DFT results

formula; space group; system; functional; remark; result; lab value
AuLi₂Sb; F-43m; (110) facet; r2SCAN+rVV10; -; surface energy 0.61 J/m2; -
Ni₂NbB₂; C2/m; -; r²SCAN; -; E_f -0.43 eV atom⁻¹; -
CdHf₄C₃; P6₃/mmc; -; r²SCAN; -; "crystallographic density Dx 11.90 g/cc; signed distance to the hull of all other phases (positive above) -1 meV/atom; cohesive energy (E_coh) 7.10 eV atom⁻¹; N(EF) 0.20 per eV per atom"; -
In5P3Te3; Cm; -; r2SCAN+rVV10; -; E_f -0.36 eV atom⁻¹; -
calcite-type VBO3; R-3c; -; r2SCAN+U+rVV10; -; V/N 8.9 Å³/atom; volume 8.64 Å³/atom (diffraction)
ThGe; Pnma; -; r²SCAN; -; "crystallographic density Dx 9.78 g/cc; signed distance to the hull of all other phases (positive above) 108 meV/atom; cohesive energy (E_coh) 5.71 eV atom⁻¹; N(EF) 0.38 per eV per atom"; ThGe (NaCl type, Fm-3m): density 9.17 g/cm³ (X-ray)
AgRbS₃; C2/c; (021) facet; r²SCAN; -; surface energy 0.20 J/m2; -
Rh₃TiMg₂; P-3m1; -; r²SCAN; -; "signed spin polarisation of the current (majority +, minority −) 0.00 %; minimum directional plasma frequency 4.52 eV; intraband plasma frequency maximised over crystal directions 4.90 eV; resistivity–MFP product 13.5 10⁻¹⁶ Ω m²; (ρλ)_min (best transport axis) 12.9 10⁻¹⁶ Ω m²; resistivity × electron MFP, worst axis 14.8 10⁻¹⁶ Ω m²"; -
Zr₂GeTe; P6₃/mmc; (10-10) facet; r²SCAN; -; E_vac − EF 3.95 eV; -
RaSrAuSi3; Fmmm; -; r²SCAN; -; E_f -0.58 eV atom⁻¹; -
(NH₄)₂Mg₃(SO₄)₃(OH)₂·2H₂O; Cmc2₁; -; HSE06; -; theoretical Eg (direct) 7.23 eV; -
danburite (CaSi₂B₂O₈); -; Ar in an interstitial position (Arᵢ); r2SCAN, against HSE06's band edges; -; "acceptor ionization energy ΔEA from the valence band edge 6.88 eV; ionisation energy of the defect's deepest level with respect to the closer band edge 0.80 eV"; -
CeRhGe3; I4mm; -; r²SCAN; the magnetic order is undecided; "maximum atomic magnetic moment μ_max 0.96 Bohr magnetons; saturation magnetic polarisation Js 0.00 T; magnitude of the spin polarization at the Fermi level 0.00 %; magnetic energy difference ΔE = E_other − EFM (lowest-energy other order) -3 meV per magnetic atom"; ordered moment 0.45 μB (for Ce, the amplitude of a spin-density wave, at 1.5 K, by neutron diffraction, on a powder)
CdAl4P4Se; R3m; (0001) surface; r2SCAN+rVV10; may be polar; surface energy 1.14 J/m2; -
chalcopyrite zinc germanium diphosphide; I-42d; substitutional Bi on the Ge site (Bi_Ge); the study of a defect (r2SCAN, along one configuration coordinate); -; "full width at half maximum of the defect emission at 300 K 0.24 eV; Huang-Rhys factor of the defect 4.6"; -
Sr2Ga; C2/m; -; r2SCAN+rVV10; -; "interlayer sliding barrier 6.30 meV/Å^2; interlayer slip barrier (harder-to-shear interface if there are two) 6.30 meV/Å^2"; -